| formula | symmetry | case | theory | remark | atomic volume [Å3/atom] | measured |
|---|---|---|---|---|---|---|
| Ag2HgGeSe2Te2 | Fmm2 | - | DFT-LDA | - | 27.9 | - |
| MgPbSi2Sb4 | I-4, no. 82 | - | AM05 | doubtful: it relaxed to a cell whose proportions differ from the given one's by over 8% | 31.4 | - |
| InGa4P2As3 | R3m, no. 160 | at 2 gigapascals | DFT (PBEsol) | - | 22.1 | - |
| RbScTe2 | P63/mmc, no. 194 | - | DFT (PBEsol) | - | 32.9 | - |
| pyrite-type TiO2 | Pa-3 | - | r2SCAN+D3(BJ)-ATM | - | 9.5 | TiO2 (P42/mnm): volume 10.40 Å³/atom (diffraction) |
| Lu2Te3 | P21/m, no. 11 | - | vdW-DF | - | 35.8 | - |
| Zr2N2S | P-3m1 | - | r2SCAN meta-GGA | - | 14.6 | volume 14.43 Å³/atom (diffraction) |
| ZnIn2 | I4/mcm, no. 140 | - | HSE06 hybrid DFT | - | 22.6 | - |
| In4AsN2P | Cm, no. 8 | - | HSE06 hybrid DFT | - | 20.6 | - |
| CdZn5Se2Te4 | P3m1 | - | PET-OMAD-S (machine-learned potential) | - | 27.1 | - |
| Mg2Sn3S5 | R-3m, no. 166 | - | PET-OMat-S (machine-learned potential) | - | 22.1 | - |
| ZrCuGaAl | Pmmm, no. 47 | - | DFT (PBEsol) | - | 15.8 | - |